{"formula": "ordered GaTe0.5Se0.5", "sg": "P3m1", "xc": "rev-vdW-DF2", "computed largest energy gap near the Fermi level [eV]": 0.212, "computed HOMO-LUMO energy gap ΔE_HL [eV]": 0.212, "experiment": "GaTe0.5Se0.5 (alloy, monoclinic, C2/m): band gap 1.8 eV (nanostructure, photoluminescence)"}
{"formula": "ordered NaMg0.5Zn0.5As", "sg": "P-4m2", "case": "at a (001) biaxial strain of -2%", "xc": "PBEsol", "computed largest energy gap near the Fermi level [eV]": 0.528, "computed HOMO-LUMO energy gap ΔE_HL [eV]": 0.528}
{"formula": "ZrSnHf2Si4O16", "sg": "Immm", "xc": "HSE06+D3(BJ)-ATM", "computed largest energy gap near the Fermi level [eV]": 3.812, "computed HOMO-LUMO energy gap ΔE_HL [eV]": 3.812}
{"formula": "SnPtS2Se2", "sg": "P3m1", "xc": "HSE06", "computed largest energy gap near the Fermi level [eV]": 0.950, "computed HOMO-LUMO energy gap ΔE_HL [eV]": 0.950}
{"formula": "ordered Ta0.5Nb0.5N", "sg": "Cm", "xc": "PBEsol", "computed largest energy gap near the Fermi level [eV]": 0.493, "computed HOMO-LUMO energy gap ΔE_HL [eV]": 0.493}
{"formula": "H4NF phase I", "case": "Si on the N site, 1 out of 6", "xc": "PBEsol0", "computed largest energy gap near the Fermi level [eV]": 5.556, "computed HOMO-LUMO energy gap ΔE_HL [eV]": 0.000, "net spin magnetization integrated over the cell [μB]": 1, "highest spin magnetic moment among all atomic sites [μB]": 0.106}
{"formula": "YScInN3", "sg": "P3m1", "xc": "B3LYP", "computed largest energy gap near the Fermi level [eV]": 2.675, "computed HOMO-LUMO energy gap ΔE_HL [eV]": 2.675}
{"formula": "MnBi2Te4", "case": "sheet", "xc": "HSE06", "computed largest energy gap near the Fermi level [eV]": 1.368, "computed HOMO-LUMO energy gap ΔE_HL [eV]": 1.368, "highest spin magnetic moment among all atomic sites [μB]": 4.493}
{"formula": "MoS2", "case": "sheet", "xc": "PBE0@PBE", "computed largest energy gap near the Fermi level [eV]": 2.982, "computed HOMO-LUMO energy gap ΔE_HL [eV]": 2.982}
{"formula": "SnSi4", "sg": "Cm", "xc": "r²SCAN", "computed largest energy gap near the Fermi level [eV]": 0.543, "computed HOMO-LUMO energy gap ΔE_HL [eV]": 0.543}
{"formula": "CaMg2Bi2", "sg": "P-3m1", "case": "Sb on the Bi site, 1 out of 12", "xc": "HSE06@PBE", "computed largest energy gap near the Fermi level [eV]": 1.241, "computed HOMO-LUMO energy gap ΔE_HL [eV]": 1.241}
{"formula": "MgZn5O6", "sg": "Cm", "xc": "HSE06", "computed largest energy gap near the Fermi level [eV]": 2.891, "computed HOMO-LUMO energy gap ΔE_HL [eV]": 2.891}